In the lab, unstrained TaP (I41md) shows a highest zone-centre phonon of 411 cm⁻¹ (single crystal, Raman at room temperature).
Q: What does PBEsol give for TaP (space group I4<sub>1</sub>md) (+1.6% biaxial strain in the (001) plane) (remark: without LO-TO splitting)?
A: The highest-frequency Γ mode without LO–TO splitting is 404 cm⁻¹.

Task: estimate the PET-MAD-S 1.6+D3(BJ) (machine-learned potential) result for half-Heusler ScRhTe (+1.5% biaxial strain in the (001) plane) (remark: without LO-TO splitting).
Answer: highest-frequency Γ mode without LO–TO splitting 231 cm⁻¹